DFT results

r2SCAN run on LaNiBN (P4/nmm) finished: formation energy from the elements = -1.04 eV atom⁻¹
r2SCAN run on Ba₃ZnON₂ (P4/mmm) finished: volume = 22.1 Å3/atom
GW (G0W0 from r²SCAN) run on SrGa₂Te₄ (Cccm), start: r²SCAN finished: calculated band gap = 1.53 eV [lab value: SrGa2Te4 (I4/mcm): band gap 0.93 eV (powder, 295 K, diffuse reflectance)]
r²SCAN+rVV10 run on (110) CdSnSbP surface (Cc) (remark: may be polar) finished: surface energy γ = 0.65 J m-2
r²SCAN+rVV10 run on Ca₂Au₃Pb₂ (R-3m) finished: volume = 23.6 Å3/atom
the study of a defect (r²SCAN+rVV10, against HSE06's band edges) run on ScSb₃Te₆ (R-3m), Sb-site Sn finished: defect formation energy (DFE) with EF at the center of the band gap, under defect-favoring growth conditions = 0.10 eV
r²SCANh run on Y8Sc18VN27 (C2/m) finished: calculated band gap = 0.74 eV
r2SCAN run on Hg₄SeS₃ (P-43m) finished: formation energy from the elements = -0.22 eV atom⁻¹